Crystal; Space group; System; Method; Remark; Result; experiment
KPdS6Br; P312; -; r2SCAN meta-GGA; doubtful: it relaxed to a cell whose proportions differ from the given one's by over 8%; electronic DOS in a window of about ±0.2 eV centered on the Fermi energy 1.042 states/eV per atom; -
LuAl2Si2; P-3m1; +1.6% biaxial strain in the (0001) plane; r2SCAN meta-GGA; -; "electronic DOS in a window of about ±0.2 eV centered on the Fermi energy 0.265 states/eV per atom; strain energy 4.991 meV per atom; mean in-plane normal stress in the tension-positive convention 2.516 GPa"; -
Ga2NSb; Pmc21; +1.2% uniaxial strain along [100]; HISS; -; "electronic DOS in a window of about ±0.2 eV centered on the Fermi energy 0.093 states/eV per atom; strain energy 1.119 meV per atom; uniaxial tensile stress (negative in compression) 1.595 GPa"; -
La2PdZnAs2O2; P-4m2; +1.6% uniaxial strain along [100], other dimensions held; MS-B86bl; -; electronic DOS in a window of about ±0.2 eV centered on the Fermi energy 0.447 states/eV per atom; -
Cu5Sn; R32; on the lattice of Cu5Ge; r2SCAN+SOC; -; electronic DOS in a window of about ±0.2 eV centered on the Fermi energy 0.254 states/eV per atom; -
NbS2; R-3m; -; GFN1-xTB (tight binding); -; "electronic DOS in a window of about ±0.2 eV centered on the Fermi energy 1.087 states/eV per atom; mean magnitude of the group velocity on the Fermi surface 1.945 10⁵ m/s"; -
LaPdMnGe2; I-4m2; at 10 GPa; BEEF-vdW; -; "electronic DOS in a window of about ±0.2 eV centered on the Fermi energy 0.483 states/eV per atom; spin polarization near the Fermi level -1.82 %; maximum site-projected spin moment 3.370 Bohr magnetons"; -
In2Se; P-3m1; on the lattice of In2Te; WC+SOC; -; "electronic DOS in a window of about ±0.2 eV centered on the Fermi energy 0.248 states/eV per atom; mean magnitude of the group velocity on the Fermi surface 5.790 10⁵ m/s"; -
Sc3ZnC; P63/m; on the lattice of Sc3ZnO; DFT-LDA; -; electronic DOS in a window of about ±0.2 eV centered on the Fermi energy 0.710 states/eV per atom; -
orthorhombic NiGe; -; +1.5% uniaxial strain along [010]; r2SCAN+rVV10; -; "electronic DOS in a window of about ±0.2 eV centered on the Fermi energy 0.295 states/eV per atom; uniaxial tensile stress (negative in compression) 1.635 GPa"; -
Ti2NbPd; Fm-3m; -; OFR2; -; "electronic DOS in a window of about ±0.2 eV centered on the Fermi energy 1.092 states/eV per atom; mean magnitude of the group velocity on the Fermi surface 2.700 10⁵ m/s"; -
TaRuCo; P63/mmc; +3% uniaxial strain along [0001], other dimensions held; v2-sregTM; -; electronic DOS in a window of about ±0.2 eV centered on the Fermi energy 0.645 states/eV per atom; -
SrCaLa2Cu; P4/mmm; -; vdW-DF-cx; -; electronic DOS in a window of about ±0.2 eV centered on the Fermi energy 1.652 states/eV per atom; -
BaAg5; F-43m; -; MS2; -; electronic DOS in a window of about ±0.2 eV centered on the Fermi energy 0.634 states/eV per atom; -
Mg2Ti4CN; P-3m1; -; r2SCAN meta-GGA; -; electronic DOS in a window of about ±0.2 eV centered on the Fermi energy 0.610 states/eV per atom; -
Zr2BTe; R-3m; -; r2SCAN meta-GGA; -; "electronic DOS in a window of about ±0.2 eV centered on the Fermi energy 0.414 states/eV per atom; mean magnitude of the group velocity on the Fermi surface 5.135 10⁵ m/s; ħω_p (directional average) 4.007 eV; intraband plasma frequency ωp (E ∥ ab) 4.805 eV; free-carrier plasma energy in the c direction 1.413 eV; orientationally averaged ρλ figure of merit 16.90 10⁻¹⁶ Ω m²"; -
Fe3Ge; Pm-3m; +1.6% biaxial strain in the (001) plane, other dimensions held; DFT (PBEsol); -; "electronic DOS in a window of about ±0.2 eV centered on the Fermi energy 0.781 states/eV per atom; mean magnitude of the group velocity on the Fermi surface 2.453 10⁵ m/s; spin polarization near the Fermi level -61.51 %; maximum site-projected spin moment 2.214 Bohr magnetons; strain energy 7.801 meV per atom; mean in-plane normal stress in the tension-positive convention 6.533 GPa"; unstrained Fe3Ge (Pm-3m): ordered moment = 2.2 μB (for Fe, magnetization and Mossbauer spectroscopy)
Co2Fe3; C2/m; -2.4% biaxial strain in the (001) plane; optB88-vdW; -; "electronic DOS in a window of about ±0.2 eV centered on the Fermi energy 0.864 states/eV per atom; spin polarization near the Fermi level -54.87 %; maximum site-projected spin moment 2.517 Bohr magnetons"; -
Ca2RhLiN; P4/mmm; -; SG4; -; electronic DOS in a window of about ±0.2 eV centered on the Fermi energy 0.510 states/eV per atom; -
Ta3Mo; Fm-3m; -; HSEsol; -; "electronic DOS in a window of about ±0.2 eV centered on the Fermi energy 0.889 states/eV per atom; mean magnitude of the group velocity on the Fermi surface 7.134 10⁵ m/s"; -
SrAu2As2; I4/mmm; on the lattice of SrPd2As2; DFT (PBEsol); -; electronic DOS in a window of about ±0.2 eV centered on the Fermi energy 0.382 states/eV per atom; -
YHfZr2N; P4/mmm; -; DFT (PBEsol); -; "electronic DOS in a window of about ±0.2 eV centered on the Fermi energy 0.971 states/eV per atom; GH 61.35 GPa; Hill Young's modulus EH 157.9 GPa; c11 175.2 GPa; c12 91.55 GPa; c13 94.42 GPa"; -
Hf2TaNbGe2; P-4m2; -; DFT (PBEsol); -; "electronic DOS in a window of about ±0.2 eV centered on the Fermi energy 0.360 states/eV per atom; GH 54.37 GPa; Hill Young's modulus EH 147.2 GPa; c11 206.9 GPa; c12 199.8 GPa; c13 88.06 GPa"; -
Ta2IrCo3; R-3m; -; PBEsol+SOC; -; "electronic DOS in a window of about ±0.2 eV centered on the Fermi energy 1.342 states/eV per atom; maximum site-projected spin moment 0.677 Bohr magnetons; maximum on-site orbital magnetic moment (absolute value) 0.049 Bohr magnetons"; -
Au2AgCu; Cmmm; -; HSE03+SOC; -; "electronic DOS in a window of about ±0.2 eV centered on the Fermi energy 0.250 states/eV per atom; mean magnitude of the group velocity on the Fermi surface 12.06 10⁵ m/s"; -
SrCdZn2In; Imm2; -; HSE06 hybrid DFT; -; electronic DOS in a window of about ±0.2 eV centered on the Fermi energy 0.381 states/eV per atom; -
Mg3Au2In; P4/mmm; -; r2SCAN meta-GGA; -; "electronic DOS in a window of about ±0.2 eV centered on the Fermi energy 0.311 states/eV per atom; ħω_p (directional average) 8.224 eV; intraband plasma frequency ωp (E ∥ ab) 8.473 eV; free-carrier plasma energy in the c direction 7.703 eV; orientationally averaged ρλ figure of merit 9.706 10⁻¹⁶ Ω m²; basal-plane ρλ 9.249 10⁻¹⁶ Ω m²"; -
Ba2Ag2Al; Immm; on the lattice of Sr2Ag2Al; r2SCAN meta-GGA; -; electronic DOS in a window of about ±0.2 eV centered on the Fermi energy 0.614 states/eV per atom; -
RhPdCuAl; F-43m; +1% biaxial strain in the (111) plane; r2SCAN meta-GGA; -; "electronic DOS in a window of about ±0.2 eV centered on the Fermi energy 0.260 states/eV per atom; mean magnitude of the group velocity on the Fermi surface 6.713 10⁵ m/s; strain energy 3.047 meV per atom; mean in-plane normal stress in the tension-positive convention 3.611 GPa"; -
YZn2GaAl; Imm2; -; WC; -; electronic DOS in a window of about ±0.2 eV centered on the Fermi energy 0.200 states/eV per atom; -
TiNbMoCu; F-43m; -; SCAN; -; "electronic DOS in a window of about ±0.2 eV centered on the Fermi energy 0.906 states/eV per atom; mean magnitude of the group velocity on the Fermi surface 3.525 10⁵ m/s"; -
Pt6CdAg3; Pm; -; DFT-LDA; -; electronic DOS in a window of about ±0.2 eV centered on the Fermi energy 0.651 states/eV per atom; -